Measurements on K3AuO (Pm-3m) find a = 5.24 Å (diffraction). Calculations on K3AuO (space group Pm-3m) with PBEsol yield an a-axis length of 5.205 angstrom.
Calculations on the (001) surface of RuNiGeSi (space group P21/m) (19.4 Å film) with PBE yield a DOS near E_F (about ±0.2 eV) of 0.387 states/eV per atom.
With HSE06@PBE, we obtain for the (100) surface of KAlF4 (space group I-4m2) (14.6 Å film) a theoretical direct gap E_g,dir of 8.378 eV.
With r2SCAN, we obtain for In substituting for Si (site 2 of 2) in GeSi5N8 (space group I-4) (1 in 10) a net spin magnetic moment per cell of 1 μ_B and a largest on-site spin moment of 0.092 μ_B.
With PBEsol, we obtain for KNaI2 (space group R-3m) a θ_D^el of 144.1 K.
With r2SCAN, we obtain for Ga substituting for Si (site 2 of 3) in NbSi3C4 (space group P3m1) (1 in 12) (remark: doubtful: the average over energy may be far from the value at the Fermi level itself, and can even change the other way) a DOS near E_F (about ±0.4 eV) of 0.226 states/eV per atom.
Calculations on Hf2ZrSnS8 (space group P2/m) with PBE+D3(BJ) yield an a-axis length of 6.302 angstrom, a unit-cell parameter b of 3.621 angstrom and a c of 11.54 angstrom.
Calculations on a two-dimensional crystal of ZrTiNTe2 (space group R3m) (3 layers) with PBE+D3(BJ) (remark: doubtful) yield a WF of 4.37 eV.
Calculations on B3Sb2As (space group Imm2) with r2SCAN yield an a-axis length of 3.606 angstrom, a unit-cell parameter b of 10.82 angstrom, a c of 5.107 angstrom, a ρ of 5.849 g/cm3, an average nearest-neighbor distance of 2.143 angstrom and a minimum interatomic distance of 2.071 angstrom.
With PBE, we obtain for Pb2LaNbO6 (space group Pmm2) a theoretical band gap of 1.88 eV.
When MgSnN2 (alloy, Fm-3m) is measured, the band gap is 2.3 eV. Calculations on magnesium tin nitride (space group P3m1) with PBE yield a theoretical band gap of 0.00 eV.
Calculations on the (110) face of Pb4SSe3 (space group P4/mmm) (6.0 Å film) with r²SCAN+rVV10 yield an E_vac − E_VBM of 4.49 eV.
Calculations on the (111) face of cubic rubidium hexabromostannate(IV) (19.1 Å film) with HSE06 yield an electron affinity of 4.79 eV.
With HSE06@PBE, we obtain for SnGeSi2O8 (space group Pm) a theoretical band gap of 4.20 eV.
Calculations on C substituting for N in trigermanium tetranitride (space group I-43d) (1 in 16) with PBE0@PBE yield a theoretical largest spacing between adjacent energy levels near the Fermi level of 2.899 eV, a theoretical E_LUMO − E_HOMO of 2.899 eV, a net spin magnetic moment per cell of 1 μ_B and a largest on-site spin moment of 0.236 μ_B.
Calculations on Sn5Mg2GeO8 (space group Pm) with WC yield an electron effective mass m* of 0.34 m₀.
With PBEsol, we obtain for Cd3HgSTe3 (space group R3m) a compression modulus of 44 GPa.
Calculations on the (10-11) face of Mg2BaSb2 (space group P-3m1) (14.9 Å film) with HSE06+D3(BJ) yield an electron affinity of 3.62 eV.
Calculations on a neutral vacancy on the Se sublattice (site 1 of 3) in Zn6S2Se3Te (space group P3m1) (36-atom cell, from the pure elements) with r2SCAN yield an E_form of 3.99 eV.
Calculations on the (0001) surface of SnO2 (space group P3221) (6.4 Å film) with SCAN (remark: doubtful: it includes the strain energy of another functional's geometry) yield a surface energy γ of 0.77 J/m2.
Calculations on GaAlPAs (space group Pm) with GFN1-xTB (tight binding) yield a compression modulus of 64 GPa.
Calculations on Th2Se3S3 (space group Pm) with HSEsol yield a theoretical band gap of 2.53 eV.
With PBE, we obtain for SnCa (space group Cmcm) (remark: doubtful) an average electron speed at the Fermi level of 3.912 10⁵ m/s.
Calculations on the (100) face of LiSbTe2 (space group P-42_1m) (3.7 Å film) with rev-vdW-DF2 yield a WF of 5.05 eV.